Calculated properties

compound; space group; lab value; functional; V/N [A^3/atom]
tetragonal Au2InScSnTh; I-4, No. 82; -; r²SCAN; 25
Mg8CuAs6; P31m; -; r²SCAN; 21
tetragonal CrNTi; P4/nmm, No. 129; -; r²SCAN; 11
orthorhombic MoNi4P; Pmma, No. 51; -; r²SCAN; 11
orthorhombic MnP2SZr; Pbcm, No. 57; -; r²SCAN+rVV10; 17
tetragonal Er2MoO5; P4/m, No. 83; -; r²SCAN; 13
cubic Ba3O12Re2SrTi2; Pn-3m, No. 224; -; r²SCAN; 13
K4Cr4Te7Se; P3m1; -; r²SCAN+rVV10; 28
monoclinic Bi3LaO6; Cm, No. 8; -; r²SCAN+rVV10; 18
Ba2Al2Te5; Pbca; -; r²SCAN; 36
orthorhombic GeO5Ti2; Imma, No. 74; -; r²SCAN+U+rVV10; 12
triclinic Rh2S5Zr; P-1, No. 2; -; r²SCAN+rVV10; 19
CaTi2O4; Cmcm; volume 10.87 Å³/atom (diffraction); HSE; 11
tetragonal As2Sr4Te; I-42d, No. 122; -; r²SCAN+rVV10; 31
monoclinic BrO6P2Pm; P21/c, No. 14; -; r²SCAN+rVV10; 18
hexagonal Cu5InSe4; P63/mmc, No. 194; -; r²SCAN+rVV10; 19
Th3P2N2; R-3m; -; r²SCAN; 22
cubic O2Si; Ia-3d, No. 230; O2Si (P3221): volume 12.58 Å³/atom (298 K, diffraction); r²SCAN0; 14
monoclinic Sb5Sn3Ti; Pm, No. 6; -; GGA-PBEsol; 27
tetragonal CdMn4O5; I-4, No. 82; -; r²SCAN+U; 14
monoclinic La2O6TbTi; P21/m, No. 11; -; r²SCAN+U; 14
orthorhombic B3Ga2; Cmmm, No. 65; -; r²SCAN; 13
monoclinic N5U3; P21/c, No. 14; -; r²SCAN; 14
triclinic CaO6Pd2Se; P-1, No. 2; -; r²SCAN; 14